Within r2SCANh, chalcopyrite silver aluminum diselenide is found to have a net moment of 0.00 μB/atom.

Within r2SCAN+rVV10, Cu1 In1 Se4 Zn2 (I-42m) is found to have an energy of formation of -0.68 eV/atom.

Ga2 Ge1 Te1 (I-42d) was studied in r2SCAN+rVV10, where its shear modulus equals 34 GPa and its Young's modulus equals 84 GPa.

Within r2SCAN+U, perovskite dysprosium ferrite is found to have a bulk modulus of 197 GPa.

Within r²SCAN, a (111)-oriented surface of Al1 Ni6 Si1 (Fm-3m) (slab: large) is found to have an adsorption energy of H2O by r2SCAN of -0.48 eV, an adsorption energy of NH3 by r2SCAN of -0.89 eV and an adsorption energy of H2O less that of NH3 by r2SCAN of 0.407 eV.

Within HSEsol, Ag8 Ga7 Mg16 Sb1 Te32 (I-42m) is found to have a net moment of 0.00 μB/atom.

Ba1 Nb4 O6 (P4/mmm) (pH: 7) was studied in a Pourbaix diagram (r2SCAN, with tabulated energies of ions and oxides), where its driving force to decompose in water at pH 7 and 1.23 V equals 1.59 eV per atom, its share of its atoms other than O and H that dissolve or leave as gas at pH 7 and 1.23 V equals 20 % and its volume of the solids with oxygen that it turns into at pH 7 and 1.23 V, over its own equals 1.2.

Within RPBE, a (110)-oriented surface of Al5 Fe10 Ga1 (I422) is found to have an adsorption energy of COOH by RPBE of -1.42 eV, an adsorption energy of HCOO by RPBE of -2.14 eV and an adsorption energy of COOH less that of HCOO by RPBE of 0.723 eV.